DFT results

MgInAlO4 (#160), external pressure of 1.5 GPa by MACE-MPA-0 (machine-learned potential) => volume 11 Å³/atom
CaF2-type NiSi2, ε_[001] = -0.8%, uniaxial by GFN1-xTB (tight binding) => volume 15 Å³/atom; vs experiment: unstrained NiSi2 (Fm-3m): volume = 13.17 Å³/atom (diffraction)
Ti2N2O (Cmc21), -3% uniaxial strain along [100] by PBE => volume 17 Å³/atom
W2Mo2S5Se3 (#6), ε_[100] = -1.2%, uniaxial by GFN1-xTB (tight binding) => volume 18 Å³/atom
In4TeSe2S (#42), biaxial ε∥ = -2%, (001) plane by PBEsol => volume 26 Å³/atom
Hf2ZrTiO8 (#65), biaxial ε∥ = +1.2%, (010) plane by PET-OMat-S (machine-learned potential) => volume 13 Å³/atom
Ti4VCN4 (Immm), +0.8% biaxial strain in the (001) plane by r2SCAN => volume 10 Å³/atom
Ga3AlN3P (#156), biaxial ε∥ = -0.75%, (0001) plane by PBE => volume 14 Å³/atom
VMnGa5 (#65) by PBE => volume 15 Å³/atom
PtPdNi2Ge4 (#6), ε_[010] = -2.4%, uniaxial by PET-OMat-S (machine-learned potential) => volume 15 Å³/atom
HfNi2Si2 (I4/mmm) by PBE => volume 14 Å³/atom
PtNi2RuAl2 (#99) by PBE => volume 13 Å³/atom
Li2SbAsO6 (R-3), R-3 order with 0% unlike pairs by SevenNet-l3i5 (machine-learned potential) => volume 11 Å³/atom
W3Mo2 (C2/m) by PBE => volume 16 Å³/atom
AlGaSbAs (#25) by PBEsol => volume 26 Å³/atom
WMo4 (I4/mmm) by MACE-MPA-0 (machine-learned potential) => volume 16 Å³/atom
Na2H2OSe (Pm) by vdW-DF-C09 => volume 16 Å³/atom
CSi5 (#156) by PET-MAD-S 1.6 (machine-learned potential) => volume 17 Å³/atom
Ce3ZrO8 (#15) by PBEsol => volume 13 Å³/atom
Pb2ZrTiO6 (I4mm) by PBE => volume 15 Å³/atom
GeSnSTe (#123) by r²SCAN+SOC => volume 26 Å³/atom
HfZrTi2O8 (#35) by SevenNet-0+D3(BJ) (machine-learned potential) => volume 12 Å³/atom
perovskite-type RbNbO3 (#38) by AM05 => volume 14 Å³/atom; vs experiment: volume = 13.63 Å³/atom (300 K, diffraction)
Cs2SrPbCl6 (P4/mmm) by PBEsol+D3 => volume 35 Å³/atom
AlSb, ε_[111] = -1%, uniaxial by PET-MAD-S 1.6 (machine-learned potential) => volume 29 Å³/atom; vs experiment: unstrained AlSb (F-43m): volume = 28.86 Å³/atom (diffraction)
Sr3CdNb2O9 (#164) by MACE-MPA-0+D3(BJ) (machine-learned potential) => volume 14 Å³/atom
Li2CoTiO4 (P2/m) by SevenNet-0 (machine-learned potential) => volume 9 Å³/atom
Na3GaO3 (C2/m) by PBEsol => volume 14 Å³/atom
Cs2MgAsI (#46) by LDA => volume 40 Å³/atom
In5GaAs6 (P31m) by PET-OMAD-S (machine-learned potential) => volume 27 Å³/atom
CoCuAl2 (#225) by MACE-MPA-0 (machine-learned potential) => volume 12 Å³/atom
RuFe6 (#12), ε_[010] = +1.5%, uniaxial by PET-OMat-S (machine-learned potential) => volume 12 Å³/atom